Calculated properties

Formula, Space group, Case, measured, Theory, Remark, Result
Ga2Rh5As, Pbam, "neutral vacant Rh site (VRh) (next to 2 As, 4 Ga and 8 Rh), 32-atom cell, from the pure elements", -, SevenNet-0 (machine-learned potential), -, defect formation energy 0.86 eV
Al3YO6, C2/m, -, -, HSE06@PBE, -, calculated widest gap near the Fermi level 6.110 eV; calculated gap between filled and empty levels 6.110 eV
WGe2, I4/mmm, "(100) slab, 8.3 Å film", -, DFT-r2SCAN, -, surface energy 2.04 J/m²
TaN, P63/mmc, "neutral N vacancy, 36-atom cell", -, DFT-PBE, -, density of states within about 0.4 eV of the Fermi level 0.237 states/eV per atom
AgNiCuAl, P4mm, -, -, DFT-PBEsol, -, calculated band gap 0.00 eV
AlRu2Nb, P4/mmm, -, -, DFT-PBEsol, -, density of states within about 0.4 eV of the Fermi level 0.304 states/eV per atom
Ga2InSb3, Imm2, -, -, DFT-PBEsol, -, bulk modulus 48 GPa
TiSnS4, C2/m, -, -, PBE+D3(BJ), -, mean spacing of the layers 5.552 Å
GeSSe, P3m1, "two-dimensional structure, 2 layers", -, DFT-r2SCAN, doubtful, electron affinity 6.13 eV
tetragonal MoO2, -, -, "a = 4.847, c = 2.814 Å (diffraction); MoO2 (monoclinic, P21/c): density 6.44 g/cm³", DFT-PBEsol, -, lattice constant a 4.616 Å; lattice constant c 3.159 Å; density 6.313 g/cm³; mean distance to the nearest neighbour 1.991 Å; shortest distance between two atoms 1.991 Å
TiHfPbSrO6, I-4, -, -, DFT-r2SCAN, doubtful, mean electron mass 0.88 electron masses
Al2InAsSb2, P3m1, "(11-20) slab, 8.7 Å film", -, DFT (LDA), doubtful: it includes the strain energy of another functional's geometry, surface energy 0.61 J/m²